DFT results

* SrLaRh (No. 63): DFT-PBEsol cell volume per atom 31.4 Å3/atom
* SrCoPdGa (No. 11), m/n superlattice, m = 2, n = 2: MACE-MPA-0 (machine-learned potential) cell volume per atom 21.7 Å3/atom
* Ca2LaGeN (No. 123): DFT-PBEsol cell volume per atom 22.5 Å3/atom
* ordered PbSe0.5S0.5 (No. 166), m/n superlattice, m = 2, n = 2: DFT-r2SCAN cell volume per atom 28.0 Å3/atom
* ScNbN2 (R3m): PET-MAD-S 1.6 (machine-learned potential) cell volume per atom 11.0 Å3/atom
* LiNaTaNbSe6 (No. 8), m/n superlattice, m = 1, n = 1: DFT-PBEsol cell volume per atom 32.0 Å3/atom
* Zr8Rh2CuAg (No. 47), m/n superlattice, m = 1, n = 1: DFT-r2SCAN cell volume per atom 19.7 Å3/atom
* BaSrNi2S6 (No. 187), m/n superlattice, m = 1, n = 1: DFT-PBEsol cell volume per atom 19.8 Å3/atom
* rock-salt InAs (Fm-3m): OFR2 cell volume per atom 22.5 Å3/atom; vs lab value: InAs (F-43m): volume 27.79 Å³/atom (diffraction)
* post-perovskite MgGeO3 (No. 63): MS0 cell volume per atom 9.1 Å3/atom; vs lab value: MgGeO3 (C2/c): volume 10.88 Å³/atom (293 K, diffraction)
* ZrTiTa2Co2 (Cmmm), 1 + 1 superlattice: MACE-MPA-0 (machine-learned potential) cell volume per atom 15.9 Å3/atom
* Ti6CN2 (No. 162): DFT-HSE06 (remark: doubtful) cell volume per atom 12.4 Å3/atom
* GdGa2 (P6/mmm): PET-OMat-S (machine-learned potential) cell volume per atom 21.6 Å3/atom; vs lab value: volume 21.30 Å³/atom (diffraction)
* LuKF4 (P4/mmm): DFT-PBEsol cell volume per atom 14.6 Å3/atom
* Hg3ZnS2Te2 (No. 156): DFT-PBEsol cell volume per atom 28.3 Å3/atom
* W4BC (No. 29), m/n superlattice, m = 2, n = 2: PET-MAD-S 1.6 (machine-learned potential) cell volume per atom 12.7 Å3/atom
* Cu3Ti (No. 59): DFT-HSE06 cell volume per atom 12.9 Å3/atom
* B82-Zr2Al (No. 194): DFT (LDA) cell volume per atom 19.4 Å3/atom
* MgAsP (C222), 2 + 2 superlattice: SG4 cell volume per atom 22.1 Å3/atom
* Sr2Li2BiSbTe6 (P-1), 2 + 2 superlattice: DFT-HSE06 cell volume per atom 32.4 Å3/atom
* CsRbZn2Sb2 (No. 164): PET-OMat-S (machine-learned potential) cell volume per atom 36.3 Å3/atom
* Cu2GeSTe2 (No. 44): DFT-HSE06 cell volume per atom 24.0 Å3/atom
* 1T-SnSe2 (P-3m1): rev-vdW-DF2 cell volume per atom 26.3 Å3/atom; vs lab value: volume 25.64 Å³/atom (diffraction)
* Ca2SiGeO6 (No. 166), m/n superlattice, m = 2, n = 2: MACE-MPA-0 (machine-learned potential) cell volume per atom 10.1 Å3/atom
* Co4NiPt (No. 11), m/n superlattice, m = 4, n = 4: EAM (force field) cell volume per atom 11.6 Å3/atom
* Hf2Ti2In (No. 59), m/n superlattice, m = 2, n = 2: DFT-PBEsol cell volume per atom 19.5 Å3/atom
* TaTiNbMo3 (No. 13), m/n superlattice, m = 2, n = 2: PET-MAD-S 1.6 (machine-learned potential) cell volume per atom 16.6 Å3/atom
* CoPdB2 (No. 26), m/n superlattice, m = 1, n = 1: DFT-PBEsol cell volume per atom 8.9 Å3/atom
* NbMnNi2 (No. 139): PET-OMat-S (machine-learned potential) cell volume per atom 12.9 Å3/atom
* Ti6SnPb (No. 200), m/n superlattice, m = 1, n = 1: r²SCAN+rVV10 cell volume per atom 17.9 Å3/atom
* MnFeNi4Si2 (No. 123): DFT-PBEsol cell volume per atom 10.8 Å3/atom
* ordered YSi0.5Ge0.5 (No. 38), m/n superlattice, m = 1, n = 1: PET-OMAD-S (machine-learned potential) cell volume per atom 21.5 Å3/atom